Computed values

Task: estimate the HISS result for a neutral carbon interstitial defect in TiCuAl₆ (space group No. 65) (32-atom cell).
Answer: average DOS within approximately ±0.4 eV of the Fermi level 0.272 states/eV per atom

Task: estimate the HSE06 result for the (001) surface of Au12Ge (space group Im-3) (7.7 Å film) (remark: doubtful: it includes the strain energy of another functional's geometry).
Answer: surface energy per unit area 0.8 J m⁻²

In the lab, SrNi2P2 (Immm) shows a band gap of 0 eV (a metal, no gap).
Task: estimate the HSE06 result for SrNi₂P₂ (space group No. 139).
Answer: calculated E_gap 0.0 eV

Task: estimate the WC result for Nb₆Zn₇ (space group No. 166).
Answer: average DOS within approximately ±0.4 eV of the Fermi level 0.694 states/eV per atom

Task: estimate the PBEsol result for arsenic replacing selenium in sodium hydroselenide (NaHSe) (space group No. 40) (1 in 16) (remark: doubtful).
Answer: calculated widest gap in the density of states around EF 1.383 eV

Q: What does LDA give for a neutral vacant scandium site in ScCo₂ (space group No. 227) (24-atom cell)?
A: The average DOS within approximately ±0.4 eV of the Fermi level is 1.408 states/eV per atom, the electron spin polarization in an energy window around EF is -36.87 %, the net spin magnetic moment per cell is 10.57 μB and the largest local magnetic moment (spin contribution) is 0.876 μB.

Q: What does r²SCAN give for Co₃NiO₈ (space group No. 166)?
A: The average DOS within approximately ±0.4 eV of the Fermi level is 0.548 states/eV per atom, the electron spin polarization in an energy window around EF is -79.79 % and the largest local magnetic moment (spin contribution) is 0.730 μB.

Task: estimate the LDA result for a (010)-oriented Sc₃AsTe surface (space group No. 11) (3.9 Å film).
Answer: calculated E_gap 0.0 eV

Task: estimate the PET-OMat-S (machine-learned potential) result for Hf3ZrN4 (space group C2/c).
Answer: formation enthalpy -1.8 eV/atom

Q: What does AM05 give for Ca₂Al₃Si₄ (space group No. 4)?
A: The average DOS within approximately ±0.4 eV of the Fermi level is 0.370 states/eV per atom.

Task: estimate the vdW-DF-cx result for carbon replacing sulfur in Zr₂PS₂ (space group No. 166) (1 in 14).
Answer: average DOS within approximately ±0.4 eV of the Fermi level 0.281 states/eV per atom

Task: estimate the r2SCAN+D3(BJ) result for LaGeI (space group No. 164).
Answer: average DOS within approximately ±0.4 eV of the Fermi level 0.288 states/eV per atom

Task: estimate the PBEsol result for zinc replacing silver (site 2 of 2) in Mg₄Ag₃Ga (space group No. 123) (1 in 12) (remark: doubtful).
Answer: substitution energy 0.5 eV

Task: estimate the SevenNet-0+D3(BJ) (machine-learned potential) result for Ga₂SeS (space group No. 160).
Answer: formation enthalpy -0.6 eV/atom

Q: What does LDA give for a (010)-oriented AgSbSe surface (space group No. 62) (10.7 Å film) (remark: doubtful: it includes the strain energy of another functional's geometry)?
A: The surface energy per unit area is 0.5 J m⁻².

Task: estimate the HSE06 result for bromine replacing selenium (next to 2 Cu and 3 Sc) in ScCuSe₂ (space group No. 10) (6.25% Br).
Answer: calculated widest gap in the density of states around EF 1.144 eV and calculated E_gap (HOMO-LUMO) 0.000 eV

Task: estimate the vdW-DF3-opt2 result for germanium replacing magnesium in ilmenite-type magnesium metasilicate (1 in 8).
Answer: substitution energy 5.4 eV

Task: estimate the optPBE-vdW result for a (001)-oriented CaNiGa₂ surface (space group No. 63) (13.8 Å film) (remark: doubtful: it includes the strain energy of another functional's geometry).
Answer: surface energy per unit area 1.2 J m⁻²

Measurements on undoped Si (diamond structure, Fd-3m) find a band gap of 1.1 eV (0 K).
Task: estimate the r²SCAN result for carbon on a lattice site (site 6 of 9) in elemental silicon (Si) (space group No. 11) (1 in 36).
Answer: calculated widest gap in the density of states around EF 0.588 eV and calculated E_gap (HOMO-LUMO) 0.588 eV

Task: estimate the BEEF-vdW result for Fe substituting for Cr in VCr4Al (space group F-43m) (1 in 16).
Answer: average DOS within approximately ±0.4 eV of the Fermi level 0.716 states/eV per atom

Task: estimate the HSEsol result for a (010)-oriented InGa₃PAs₃ surface (space group No. 1) (6.0 Å film).
Answer: electron affinity (EA) 4.6 eV

Q: What does PET-OMat-S (machine-learned potential) give for Sc5As3Se3 (space group Pmm2)?
A: The mean atomic volume is 30 Å3/atom.

Q: What does r²SCAN give for Zr₄S₇Se (space group No. 8) (remark: doubtful: it includes the strain energy of another functional's geometry)?
A: The formation enthalpy is -1.8 eV/atom.

Q: What does B1WC give for cobalt replacing rhodium in InRhF₆ (space group No. 148) (1 in 4) (remark: doubtful)?
A: The calculated widest gap in the density of states around EF is 1.023 eV.

Q: What does PET-OMAD-S (machine-learned potential) give for LaY₅Bi₆ (space group No. 12)?
A: The mean atomic volume is 31 Å3/atom.

Q: What does PET-OMat-S+D3(BJ) (machine-learned potential) give for sulfur replacing selenium (site 5 of 7) in W₃MoSe₇Te (space group No. 6) (1 in 28)?
A: The substitution energy is -0.6 eV.

Q: What does r²SCAN give for the (010) surface plane of ytterbium dibromide (YbBr₂) (space group No. 61) (13.5 Å film)?
A: The ionisation energy is 4.3 eV.

Task: estimate the PBEsol result for the (110) surface of MgScNiCu (space group F-43m) (4.4 Å film).
Answer: workfunction 3.4 eV

Task: estimate the PBEsol+DMFT result for a (101̄0)-oriented Ti₅Co₇ surface (space group No. 164) (4.1 Å film).
Answer: largest long-lived d-shell local moment in the paramagnetic state 0.366 μB, instantaneous d-shell moment (maximum over sites) 1.661 μB and quasiparticle mass enhancement factor m*/mb 1.498

Q: What does PBEsol give for LaLu5IrTe2 (space group Amm2)?
A: The mean separation ⟨d⟩ between lutetium and its 2 closest neighbors is 2.947 Å.

Q: What does r²SCAN give for phosphorus replacing oxygen (next to 2 Ir and 1 Mg) in MgIrO₄ (space group No. 30) (1 in 16)?
A: The average DOS within approximately ±0.4 eV of the Fermi level is 0.615 states/eV per atom.

Q: What does r2SCAN+D3(BJ) give for a neutral vacant hydrogen site (site 2 of 3) in LiH₃NI (space group No. 4) (48-atom cell) (remark: doubtful)?
A: The largest local magnetic moment (spin contribution) is 0.312 μB.